## orthorhombic Zn3MgSTe3 (No. 38)
PET-MAD-S 1.6 (machine-learned potential) results
bulk modulus K: 47 GPa

## δ-phase Zr3Y4O12
SevenNet-0+D3(BJ) (machine-learned potential) results
bulk modulus K: 132 GPa

## Ag2ZnSnS4 (I-42m)
MACE-MPA-0 (machine-learned potential) results
bulk modulus K: 52 GPa

## rhombohedral Ni4RuSi10 (No. 166)
HSE06 results
bulk modulus K: 167 GPa

## IrBi2 (C2/m)
SevenNet-l3i5 (machine-learned potential) results
bulk modulus K: 41 GPa

## monoclinic GaAl3S4I4 (No. 8)
r2SCAN+D3(BJ) results
bulk modulus K: 18 GPa

## Ta5Nb6Pd (Immm)
MACE-MPA-0 (machine-learned potential) results
bulk modulus K: 194 GPa

## Y2CuAl3 (P3m1)
PET-OMat-S (machine-learned potential) results
bulk modulus K: 74 GPa

## trigonal Cd3MgSTe3 (No. 156)
PET-MAD-S 1.6 (machine-learned potential) results
bulk modulus K: 41 GPa

## trigonal PtLi2Br6 (No. 162)
MACE-MPA-0+D3(BJ) (machine-learned potential) results
bulk modulus K: 14 GPa

## monoclinic Sr2SbSnP (No. 11)
PET-OMat-S (machine-learned potential) results
bulk modulus K: 30 GPa

## orthorhombic Ni2Co2CeLa3N2 (No. 69)
SevenNet-l3i5 (machine-learned potential) results
bulk modulus K: 89 GPa

## A-La2O3
HISS results
bulk modulus K: 129 GPa
experiment: bulk modulus 113 GPa (powder, high-pressure equation of state)

## orthorhombic Sn3ScMg2 (No. 65)
PET-OMat-S (machine-learned potential) results
bulk modulus K: 55 GPa

## monoclinic CuScSe2 (No. 10)
PET-OMAD-S (machine-learned potential) results
bulk modulus K: 66 GPa

## rhombohedral Ga7As5Sb2 (No. 160)
PET-OMat-S+D3(BJ) (machine-learned potential) results
bulk modulus K: 60 GPa